Computed values

| formula | space group | case | theory | remark | result | observed |
|---|---|---|---|---|---|---|
| CsCu3S2 | P-3m1, trigonal | neutral vacancy on the Cs sublattice (V_Cs), 36 atoms per supercell, pure elements as reference | HSE06 | doubtful: it includes the strain energy of another functional's geometry | formation energy 3.8 eV | - |
| Mo2Ge3 | C2/m, monoclinic | (0 0 1) surface plane, 8.0 Å thick film | PBEsol | - | density of states within about 0.2 eV of the Fermi level 0.808 states/eV per atom | - |
| AgCuSb | I4/mmm, tetragonal | - | PBEsol | - | formation energy 0.0 eV per atom | - |
| In3Ga2Te5 | I4/mmm, tetragonal | (0 0 1) surface plane, 15.0 Å thick film | HSE06 | - | work function 4.6 eV | - |
| FeSbSe | P21/c, monoclinic | - | HSE06 | - | formation energy 0.0 eV per atom | - |
| Ca2NbPt3Ge4 | C222, orthorhombic | Si dopant on a Ge site (Si_Ge) (site 3 of 3), substituted fraction x = 1/12 | HSE06 | - | density of states within about 0.4 eV of the Fermi level 0.334 states/eV per atom | - |
| Ti2Se3 | P21/m | (010) surface, 8.8 Å film | LDA | doubtful: it includes the strain energy of another functional's geometry | surface energy 0.9 J/m² | - |
| La2Ir3Ga | R-3m, rhombohedral | neutral vacancy on the La sublattice (V_La), 24 atoms per supercell, pure elements as reference | PET-OMAD-S (machine-learned potential) | - | formation energy 3.1 eV | - |
| TaPt2Si3 | Pmc21, orthorhombic | - | PBEsol | - | density of states within about 0.4 eV of the Fermi level 0.299 states/eV per atom; shear modulus (Hill average) 96.68 GPa; Young's modulus (Hill average) 249.8 GPa; Poisson's ratio (Hill average) 0.292; longitudinal speed of sound in a polycrystal 5.223 km/s; transverse speed of sound in a polycrystal 2.833 km/s | - |
| 1T-HfTe2 | P-3m1, trigonal | I dopant on a Te site (I_Te), substituted fraction x = 1/18 | LDA | - | density of states within about 0.4 eV of the Fermi level 0.317 states/eV per atom | - |
| MnPt4PdAs | P4/mmm, tetragonal | - | PBEsol+DMFT | - | largest lasting moment of a d shell in the paramagnet 4.103 μB; largest instantaneous moment of a d shell 4.187 μB | - |
| SrCu3Ge2 | C2/m, monoclinic | (1 1 0) surface plane, 11.6 Å thick film | vdW-DF3-opt2 | - | density of states within about 0.2 eV of the Fermi level 0.486 states/eV per atom | - |
| La2Sc2In2O | I4/mmm, tetragonal | neutral vacancy on the O sublattice (V_O), 35 atoms per supercell, pure elements as reference | HSE06 | doubtful: it includes the strain energy of another functional's geometry | formation energy 6.3 eV | - |
| WN2 | Fd-3m, cubic | Ta dopant on a W site (Ta_W), substituted fraction x = 1/8 | PBEsol | - | substitution energy -0.1 eV | - |
| L21 MnCo2Al | - | Sn dopant on a Co site (Sn_Co), substituted fraction x = 1/16 | PBEsol | - | density of states within about 0.4 eV of the Fermi level 0.611 states/eV per atom; spin polarisation near the Fermi level 56.06 %; net spin moment of the cell 33.08 μB; largest spin moment on one atom 2.683 μB | - |
| HfTaGe | I4/mmm, tetragonal | Pb dopant on a Ge site (Pb_Ge), substituted fraction x = 1/10 | PBEsol | - | substitution energy 2.2 eV | - |
| ScZn2Ga2 | I4/mmm, tetragonal | (1 0 0) surface plane, 5.9 Å thick film | LDA | doubtful: it includes the strain energy of another functional's geometry | surface energy 1.5 J/m² | - |
| Ir7In | Fm-3m, cubic | - | optB88-vdW | - | density of states within about 0.4 eV of the Fermi level 0.834 states/eV per atom | - |
| GeAs2Te4 | R-3m | B substituting for Ge, 1 in 4 | LDA | - | calculated widest gap near the Fermi level 0.207 eV; calculated gap between filled and empty levels 0.000 eV | - |
| Sc4ZrN4 | I4/m, tetragonal | (1 0 0) surface plane, 10.7 Å thick film | HSE06 | - | calculated band gap 0.0 eV | - |
| Cd3Zn4O7 | Cm, monoclinic | - | r2SCAN+rVV10 | - | calculated widest gap near the Fermi level 0.442 eV; calculated gap between filled and empty levels 0.442 eV | - |
| Sr9CaSi6 | C2/m, monoclinic | neutral Si interstitial (Si_i), supercell of 32 atoms | vdW-DF2 | - | density of states within about 0.4 eV of the Fermi level 0.545 states/eV per atom | - |
| K2V2HF3Cl4 | Fmmm, orthorhombic | - | r2SCAN | - | density of states within about 0.4 eV of the Fermi level 0.358 states/eV per atom; spin polarisation near the Fermi level 100 %; largest spin moment on one atom 1.820 μB | - |
| K6Fe2O5 | Cm, monoclinic | neutral vacancy on the O sublattice (V_O) (site 3 of 3), supercell of 26 atoms | HLE16 | - | net spin moment of the cell 2.012 μB; largest spin moment on one atom 3.459 μB | - |
| TaWMo2P4 | P3m1, trigonal | - | PET-OMat-S (machine-learned potential) | - | formation energy -0.7 eV per atom | - |
| BaPd8P2 | C2/m, monoclinic | (0 0 1) surface plane, 7.5 Å thick film | HSE06 | - | work function 4.8 eV | - |
| CaSnO3 | Pnma | - | MS1 | - | calculated widest gap near the Fermi level 3.119 eV; calculated gap between filled and empty levels 3.119 eV | band gap 4.6 eV (powder, diffuse reflectance) |
| WRu2Al | P4/mmm, tetragonal | (1 1 0) surface plane, 4.2 Å thick film | vdW-DF2 | - | work function 4.6 eV | - |
| UNiAs2 | P4/nmm, tetragonal | - | LDA | - | density of states within about 0.4 eV of the Fermi level 1.613 states/eV per atom; largest spin moment on one atom 1.359 μB | - |
| Li3AlGa2O6 | Cm, monoclinic | - | evGW@r2SCAN | - | calculated band gap 4.3 eV | - |
| CaCu2O4 | Pmna, orthorhombic | P dopant on an O site (P_O) (site 1 of 2), substituted fraction x = 1/16 | HSE06 | - | calculated widest gap near the Fermi level 1.937 eV; calculated gap between filled and empty levels 1.937 eV; net spin moment of the cell 1 μB; largest spin moment on one atom 0.720 μB | - |
| Sc2SbSe | Pnma, orthorhombic | Sn dopant on a Sb site (Sn_Sb), substituted fraction x = 1/8 | HSE06 | - | density of states within about 0.4 eV of the Fermi level 0.372 states/eV per atom | - |